With LDA, we obtain for rhombohedral Ta2VN3 in R32 an atomic volume of 9.8 A^3/atom.
Calculations on monoclinic Au5Cu2 in C2/c with EAM (force field) yield an atomic volume of 15.0 A^3/atom.
Calculations on Rh8Sn in I4/mmm with PBEsol yield an atomic volume of 14.1 A^3/atom.
With SevenNet-l3i5 (machine-learned potential), we obtain for tetragonal VWPd4 in P4/mmm an atomic volume of 15.0 A^3/atom.
With r2SCAN, we obtain for tetragonal Co3Pd in I4/mmm an atomic volume of 12.0 A^3/atom.
Calculations on monoclinic FeCr2S4 in C2/m with r2SCAN yield an atomic volume of 13.6 A^3/atom. In the lab, FeCr2S4 (Fd-3m) shows a volume of 17.83 Å³/atom (diffraction).
With PBEsol, we obtain for monoclinic ordered In0.25Al0.25Ga0.5P0.75Sb0.25 in Pm an atomic volume of 23.5 A^3/atom.
With PBEsol, we obtain for Mg2GeSnN4 in I-4 (remark: doubtful: it relaxed to a cell whose proportions differ from the given one's by over 8%) an atomic volume of 12.8 A^3/atom.
With PBEsol, we obtain for Co2Pt2Rh3 in Cm an atomic volume of 13.3 A^3/atom.
With PBEsol, we obtain for tetragonal MnCuIn2 in P4/mmm an atomic volume of 16.4 A^3/atom.
With SevenNet-l3i5+D3(BJ) (machine-learned potential), we obtain for Y4HfZr2O12 in P-1 an atomic volume of 13.3 A^3/atom.
With SevenNet-l3i5 (machine-learned potential), we obtain for triclinic KBr3 in P-1 an atomic volume of 42.4 A^3/atom.
Calculations on tetragonal ordered InAs0.25P0.25Sb0.5 in I-4 with LDA yield an atomic volume of 29.3 A^3/atom.
Calculations on ullmannite-type IrBiS with HSE06 yield an atomic volume of 19.4 A^3/atom.
With PBEsol, we obtain for SrMg2PtSi in I4mm an atomic volume of 21.8 A^3/atom.
Calculations on trigonal ordered SnCd0.25Hg0.75S2 in P-3m1 with PBEsol yield an atomic volume of 24.8 A^3/atom.
With r2SCAN+D3(BJ), we obtain for monoclinic ZrSn3Se8 in P2/m an atomic volume of 26.3 A^3/atom.
With r2SCAN, we obtain for monoclinic Pb3SnTeSSe2 in C2/m an atomic volume of 29.5 A^3/atom.
Calculations on monoclinic TaCoTe2 in P21/c with r2SCAN+D3(BJ) yield an atomic volume of 22.3 A^3/atom. Measurements on it find a volume of 22.21 Å³/atom (298 K, diffraction).
Calculations on hexagonal CrRu5 in P-62m with PET-OMat-S (machine-learned potential) yield an atomic volume of 13.5 A^3/atom.
With vdW-DF3-opt1, we obtain for hexagonal La3Rh2Ga3 in P-62m an atomic volume of 22.8 A^3/atom.
Calculations on tetragonal Cs2MgSnTe4 in I-42m with PET-MAD-S 1.6+D3(BJ) (machine-learned potential) yield an atomic volume of 38.6 A^3/atom.
With PET-MAD-S 1.6 (machine-learned potential), we obtain for Ag3Sn in I4/mmm an atomic volume of 19.0 A^3/atom. Measurements on Ag3Sn (Pmmn) find a volume of 18.49 Å³/atom (diffraction).
Calculations on monoclinic Pt8PdAl2 in C2/m with EAM (force field) yield an atomic volume of 15.0 A^3/atom.
Calculations on monoclinic Sn5Se6 in C2/m with PBEsol yield an atomic volume of 26.8 A^3/atom.
With PET-OMat-S (machine-learned potential), we obtain for cubic SrTl in Pm-3m an atomic volume of 34.8 A^3/atom. Experimentally, it has a volume of 32.92 Å³/atom (diffraction).
Calculations on W4S6TeSe in Pm with GFN1-xTB (tight binding) (remark: doubtful: it relaxed to a cell whose proportions differ from the given one's by over 8%) yield an atomic volume of 17.6 A^3/atom.
Calculations on monoclinic TiAlMo12 in P2/m with r2SCAN yield an atomic volume of 15.6 A^3/atom.
Calculations on monoclinic Hf4Ti4NiPd3 in Pm with r2SCAN+rVV10 yield an atomic volume of 17.7 A^3/atom.
With PBEsol, we obtain for tetragonal Ni3Si in I4/mmm an atomic volume of 10.4 A^3/atom.
With r2SCAN+rVV10, we obtain for monoclinic YIr3 in C2/m an atomic volume of 17.4 A^3/atom.
Calculations on tetragonal KMnCl3 in P4/mbm with PET-OMat-S (machine-learned potential) (remark: not the ground state) yield an atomic volume of 25.4 A^3/atom.